{"compound": "monoclinic C6H4N2S2", "space_group": "No. 14", "experimental value": "volume 12.59 Å³/atom (293 K, diffraction)", "method": "r2SCAN+rVV10", "mean atomic volume [Å³ per atom]": 11.9}
{"compound": "monoclinic Cs2RbGe2Br7", "space_group": "No. 12", "method": "r2SCAN+rVV10", "energy above the ground-state hull [meV atom⁻¹]": 22, "cohesive energy [eV atom⁻¹]": 3.08, "theoretical density [g/cm3]": 4.05}